Within GGA-PBE, a (110) surface slab of Co1 Ga1 (thickness of about 12 Å, with substitution of the outermost Ga by Hf) (remark: doubtful) is found to have a maximum atom-resolved spin moment of 0.149 μ_B. MnCdV2O7 (space group C2) was studied in LDA (remark: not the ground state), where its maximum atom-resolved spin moment equals 3.503 μ_B and its enthalpy of mixing ΔH_mix from the C2/m end members Mn2V2O7 and Cd2V2O7 equals 2.529 meV per atom. Within HSE, T′-neodymium cuprate is found to have a maximum atom-resolved spin moment of 2.842 μ_B. Measurements on it find an ordered moment of 1.3 μB (for Nd, roughly, at 0.4 K, by neutron scattering, on a single crystal). Within r2SCAN+D3(BJ), Si12ON15 (space group P1) is found to have a maximum atom-resolved spin moment of 0.121 μ_B. A sheet of CrI2 (space group Cmc21) (1 layer) was studied in LDA (remark: doubtful: it relaxed to a cell whose proportions differ from the given one's by over 8%), where its maximum atom-resolved spin moment equals 3.905 μ_B. Within LAK, the (001) surface of NiWO4 (space group P2/c) (7.4 Å film) is found to have a maximum atom-resolved spin moment of 1.704 μ_B. Within LDA, lead replacing aluminum in ordered In0.5Al0.5N (space group R3m, No. 160) (substituted fraction x = 1/7) is found to have a maximum atom-resolved spin moment of 0.102 μ_B. Within GGA-PBEsol, Mn1 O6 Sr2 Zr1 (space group P4/mmm, No. 123) (remark: not the ground state) is found to have a maximum atom-resolved spin moment of 2.694 μ_B.